{"compound": "ordered Mg0.5Zn0.5Se", "space_group": "R-3m", "method": "LDA", "volume [Å³/atom]": 19.1}
{"compound": "cubic AlAs", "system": "+1% biaxial strain in the (111) plane", "method": "GGA-PBEsol", "volume [Å³/atom]": 23.3, "experiment": "unstrained AlAs (F-43m): volume 22.67 Å³/atom (diffraction)"}
{"compound": "Ca3SSe2", "space_group": "P-6m2", "system": "P-6m2 order with 19% unlike pairs", "method": "PET-MAD-S 1.6+D3(BJ) (machine-learned potential)", "volume [Å³/atom]": 24.9}
{"compound": "Al3In4P7", "space_group": "R3m", "method": "PET-MAD-S 1.6 (machine-learned potential)", "volume [Å³/atom]": 23.4}
{"compound": "F4Hf2SSe", "space_group": "P4/mmm", "method": "GGA-PBE", "volume [Å³/atom]": 21.4}
{"compound": "Al4N5Y", "space_group": "Immm", "method": "GGA-PBE", "volume [Å³/atom]": 9.9}
{"compound": "WSiC2", "space_group": "P3m1", "method": "r²SCAN", "volume [Å³/atom]": 11.5}
{"compound": "Te", "space_group": "C2/m", "method": "PET-OMat-S (machine-learned potential)", "remark": "doubtful: it relaxed to a cell whose proportions differ from the given one's by over 8%", "volume [Å³/atom]": 33.6, "experiment": "Te (P3221): volume 33.77 Å³/atom (diffraction)"}
{"compound": "GaAl3N4", "space_group": "Pm", "system": "+2.25% biaxial strain in the (001) plane", "method": "GGA-PBEsol", "volume [Å³/atom]": 11.0}
{"compound": "L12 Au3Pt", "method": "r²SCAN", "volume [Å³/atom]": 17.0}
{"compound": "CdMnSSe", "space_group": "P3m1", "system": "spins ferromagnetic", "method": "GGA-PBE", "volume [Å³/atom]": 26.0}
{"compound": "AlIn2O6Sc", "space_group": "R3", "method": "GGA-PBEsol", "volume [Å³/atom]": 11.3}
{"compound": "GeO8Si2Zr", "space_group": "P3m1", "method": "rigid-ion Morse (force field)", "volume [Å³/atom]": 21.5}
{"compound": "Al2BFeTi3", "space_group": "Fd-3m", "method": "GGA-PBE", "volume [Å³/atom]": 14.0}
{"compound": "AlB7N8", "space_group": "Cm", "system": "at 4 GPa", "method": "PBE+D3(BJ)", "volume [Å³/atom]": 8.6}
{"compound": "ordered Ga0.5Al0.5Sb", "space_group": "R3m", "method": "PET-OMAD-S+D3(BJ) (machine-learned potential)", "volume [Å³/atom]": 27.9}